Calculations on B<sub>2</sub>Al<sub>2</sub>N<sub>3</sub>As [Pmm2, No. 25] with optB88-vdW yield a cell volume per atom of 10.3 Å³/atom. Calculations on Ni<sub>2</sub>In<sub>2</sub>SnSb [P-4m2, No. 115] with MACE-MPA-0 (machine-learned potential) yield a cell volume per atom of 20.6 Å³/atom. With GGA-PBEsol, we obtain for Sn<sub>3</sub>HfO<sub>8</sub> [C2/m, No. 12] a calculated energy band gap of 1.91 eV. With r2SCAN+D3(BJ)-ATM, we obtain for Cd<sub>2</sub>Zn<sub>5</sub>S<sub>7</sub> [R3m, No. 160] a calculated smallest direct gap of 1.964 eV. Calculations on La<sub>2</sub>PdZnAs<sub>2</sub>O<sub>2</sub> [P-4m2, No. 115] ((110) plane strained biaxially by +2.4%) with GGA-PBEsol yield a cell volume per atom of 18.6 Å³/atom. Measurements on InN (F-43m) find a highest zone-centre phonon of 457 cm⁻¹ (film, Raman scattering). Calculations on rock-salt indium nitride (-2.4% (110) biaxial strain, out-of-plane dimension fixed) with GGA-PBEsol (remark: without LO-TO splitting) yield a highest Γ-point phonon frequency of 354 1/cm. In experiments on unstrained TiO2 (anatase, I41/amd), the smallest direct gap is 3.5 eV. Calculations on alpha-PbO2-type titanium dioxide (uniaxial strain ε = +1.2% along [010]) with HSE yield a calculated smallest direct gap of 4.226 eV. Calculations on Rb2NaInCl4 [P2/m] with GW (G0W0 from r2SCAN) yield a calculated energy band gap of 5.26 eV. Calculations on ScBiS3 [R3c] (-1.6% uniaxial strain along [1-100]) with r²SCAN yield a cell volume per atom of 23.9 Å³/atom. Calculations on Sc2As2STe5 [R3m] with LDA (remark: doubtful: it includes the strain energy of another functional's geometry) yield a ΔH<sub>f</sub> of -0.72 eV/atom. Calculations on TaWRe2P4 [Fmm2] with GGA-PBEsol yield a Debye temperature (elastic) of 381.6 K. When unstrained Cu2CdGeSe4 (Pmn21) is measured, the highest zone-centre phonon is 277 cm⁻¹ (powder, 295 K, micro-Raman). Calculations on stannite copper cadmium germanium selenide [I-42m, No. 121] (-3.6% (001) biaxial strain, out-of-plane dimension fixed) with PET-OMAD-S (machine-learned potential) (remark: without LO-TO splitting) yield a highest Γ-point phonon frequency of 291 1/cm. With r²SCAN, we obtain for L12 NbRh<sub>3</sub> ((111) plane strained biaxially by -1%) a lowest zone-center optical phonon frequency (negative if imaginary) of 145.5 1/cm. Calculations on NbP [Cmcm] with GGA-PBEsol yield an average DOS within approximately ±0.2 eV of the Fermi level of 0.548 states/eV per atom and a Fermi velocity averaged over the Fermi surface of 4.209 10⁵ m/s. Calculations on Cu3Au-type AuAg<sub>3</sub> with rev-vdW-DF2 yield a cell volume per atom of 17.5 Å³/atom. Measurements on CaTaN2 (R-3m) find a formation enthalpy of -643.7 kJ/mol (powder, high-temperature oxide melt drop solution calorimetry). With HSE, we obtain for CaTaN2 [R-3m] (remark: doubtful: it includes the strain energy of another functional's geometry) a ΔH<sub>f</sub> of -1.26 eV/atom.